{"compound": "Sn4SiGe3N8", "space_group": "P1, #1", "system": "in the Zn4SiGe3N8 lattice", "method": "PBE", "calculated E_gap [eV]": 0.45}
{"compound": "SiO2", "space_group": "I4/mmm, #139", "system": "uniaxial [100] strain of -2%", "method": "r2SCAN", "calculated E_gap [eV]": 6.07, "experimental value": "unstrained SiO2 (phase not stated): band gap 9.0 eV (indirect)"}
{"compound": "SiC", "space_group": "P63mc, #186", "method": "AM05", "calculated E_gap [eV]": 1.85, "experimental value": "SiC (phase not stated): band gap 3.23 eV (one of several polytypes)"}
{"compound": "MnNiGaSn", "space_group": "F-43m", "method": "PW91", "calculated E_gap [eV]": 0.00}
{"compound": "B2 MgSc", "system": "uniaxial [110] strain of +2%, laterally clamped", "method": "PBEsol", "calculated E_gap [eV]": 0.00}
{"compound": "Hf3ZrS8", "space_group": "P-4m2, #115", "method": "HSE06", "calculated E_gap [eV]": 1.56}
{"compound": "MnFeCo2Ni4", "space_group": "Pmm2, #25", "system": "shear strain of +4.5% between the [010] and [001] directions", "method": "vdW-DF-cx", "calculated E_gap [eV]": 0.00}
{"compound": "InTlSe2", "space_group": "I4/mcm, #140", "system": "(001) plane strained biaxially by +0.75%", "method": "revPBE+D3(BJ)", "calculated E_gap [eV]": 0.00, "experimental value": "unstrained InTlSe2 (I4/mcm): band gap 1.22 eV (single crystal, 300 K, indirect)"}
{"compound": "Al4P3As", "space_group": "I-42m", "system": "+1% biaxial strain in the (001) plane, other dimensions held", "method": "rSCAN", "calculated E_gap [eV]": 1.77}
{"compound": "rock salt NiO", "method": "r2SCAN", "remark": "not the ground state", "calculated E_gap [eV]": 0.81, "experimental value": "band gap 4.3 eV (rocksalt (cubic))"}
{"compound": "AgInPCl", "space_group": "P-6m2, #187", "method": "revPBE", "calculated E_gap [eV]": 0.00}
{"compound": "SnSi3", "space_group": "R3m, #160", "method": "revTPSS", "remark": "doubtful: the gap is so narrow that the bands may be crossed or inverted", "calculated E_gap [eV]": 0.10}
{"compound": "MoAlGe", "space_group": "P3212, #153", "method": "PBEsol", "calculated E_gap [eV]": 0.00}
{"compound": "AuAg3In2", "space_group": "P-6m2, #187", "system": "(0001) plane strained biaxially by +1.2%", "method": "PBEsol", "calculated E_gap [eV]": 0.00}
{"compound": "Mg3Cd3Sb4", "space_group": "P-42m, #111", "method": "PBE+D4", "calculated E_gap [eV]": 0.00}
{"compound": "SrAl2TiO6", "space_group": "P4/mmm, #123", "system": "in the SrAl2HfO6 lattice", "method": "PBEsol", "calculated E_gap [eV]": 0.37}